Computed values

With HSE06 hybrid DFT, we obtain for palmierite-type Ba3Nb2O8 (R-3m) (-1% biaxial strain in the (10-10) plane) a calculated energy band gap of 6.2 eV.
Calculations on GaOsSr$_{2}$ (R3m, #160) with SevenNet-l3i5 (machine-learned potential) yield a cell volume per atom of 35 Å3/atom.
Calculations on As$_{3}$GaNi$_{4}$ (P$\bar{6}$m2, #187) with PET-OMat-S (machine-learned potential) yield a C44 of 66.62 GPa, a polycrystalline Poisson's ratio ν (Hill average) of 0.362, an isotropic aggregate V$_{P}$ of 4.967 km/s, a polycrystalline transverse sound velocity of 2.309 km/s and a Debye temperature from elastic constants of 319.1 K.
With GFN1-xTB (tight binding), we obtain for SiSn (R3m) a cell volume per atom of 27 Å3/atom.
Calculations on Li$_{3}$PSe$_{3}$Te (Cm, #8) (+0.75% (100) biaxial strain) with LAK yield a calculated energy band gap of 2.1 eV.
Calculations on ZrSiO4 (I41/amd) (+4.5% biaxial strain in the (110) plane) with DFT (PBEsol) (remark: without LO-TO splitting) yield a highest phonon wavenumber at q = 0 (without LO–TO splitting) of 927 1/cm. As measured, unstrained ZrSiO4 (zircon, tetragonal, I41/amd) has a highest zone-centre phonon of 1008 cm⁻¹ (Raman spectroscopy).
Calculations on Cd3SeTe2 (P-3m1) with DFT-LDA yield a min. optical phonon freq. at Γ (imag. as negative) of 31.89 1/cm.
With DFT (PBEsol), we obtain for AcKSeTe (R3m, #160) a formation enthalpy of -1.6 eV/atom.